First-principles data

1. ZnS (zinc monosulfide) in P6_3mc, at 2.5 GPa: DFT (PBEsol) average volume per atom 18.7 Å3/atom; vs measured: ZnS (10-layer polytype, P63mc) at ambient pressure: volume 19.76 Å³/atom (diffraction)
2. Zr6GaGe in P-6m2: LAK (remark: doubtful: it includes the strain energy of another functional's geometry) formation energy -0.29 eV per atom
3. YScF6 in Fm-3m: MS-B86bl calculated minimum direct band gap 7.210 eV
4. Au2CdSiSe2STe in Cm: DFT (PBEsol) formation energy -0.19 eV per atom